Calculated properties

Task: estimate the BLYP result for Mg2Cd3S3Se2 (space group R3m).
Answer: calculated E_g^dir 0.958 eV

Task: estimate the PET-OMAD-S+D3(BJ) (machine-learned potential) result for AsPO2F6 (space group P-1) (at 4 GPa).
Answer: lowest Γ-point phonon frequency excluding acoustic modes (imaginary reported as negative) 55.51 cm^-1

Task: estimate the r2SCAN meta-GGA result for Ir2PtNiAl2 (space group P4mm).
Answer: atomic volume 13.3 Å³ per atom

Task: estimate the AM05 result for LuSH (space group P-6m2).
Answer: calculated E_g^dir 1.856 eV

Task: estimate the GGA-PBEsol result for Cd4SnSSe4 (space group R3m) (on the lattice of Pb4SnSSe4) (remark: without LO-TO splitting).
Answer: highest-frequency Γ mode without LO–TO splitting 200 cm^-1

Task: estimate the r2SCAN+rVV10 result for BaCo2GeP (space group I4mm).
Answer: formation energy -0.63 eV/atom

Task: estimate the r2SCAN meta-GGA result for Na2ZnSnSTe3 (space group Cm) (remark: without LO-TO splitting).
Answer: highest-frequency Γ mode without LO–TO splitting 302 cm^-1

Task: estimate the HSE06 hybrid DFT result for NiLi7 (space group Fm-3m) (remark: doubtful: a missing or small moment may come from starting with too little spin, or none).
Answer: average DOS within approximately ±0.2 eV of the Fermi level 0.360 states/eV per atom

Task: estimate the HSE06 hybrid DFT result for In2Al2P3As (space group R3m) (+1.5% biaxial strain in the (0001) plane).
Answer: calculated bandgap 1.61 eV

Q: What does r2SCAN meta-GGA give for InAl4P2Sb3 (space group R3m) (at 4 GPa)?
A: The lowest Γ-point phonon frequency excluding acoustic modes (imaginary reported as negative) is 36.69 cm^-1.

Task: estimate the GGA-PBEsol result for barium nickelate (space group P6_3mc) (+1% biaxial strain in the (0001) plane).
Answer: calculated bandgap 1.11 eV

Task: estimate the GGA-PBEsol result for TiVGe (space group P4/nmm).
Answer: formation energy -0.64 eV/atom

Task: estimate the vdW-DF-cx result for ZrTa (space group P4/nmm).
Answer: average DOS within approximately ±0.2 eV of the Fermi level 1.329 states/eV per atom and mean Fermi speed 4.017 10⁵ m/s

Q: What does PET-MAD-S 1.6 (machine-learned potential) give for Sr2CN2BrI (space group Cm)?
A: The atomic volume is 25.6 Å³ per atom.

Q: What does GFN1-xTB (tight binding) give for titanium dioxide-II (space group Pbcn) (+2.4% uniaxial strain along [010])?
A: The atomic volume is 9.3 Å³ per atom.
In experiments on unstrained TiO2 (P42/mnm), the volume is 10.41 Å³/atom (diffraction).

Task: estimate the GGA-PBEsol result for LuPt2Si2 (space group I4/mmm) (on the lattice of LuCr2Si2).
Answer: lowest Γ-point phonon frequency excluding acoustic modes (imaginary reported as negative) 48.97 cm^-1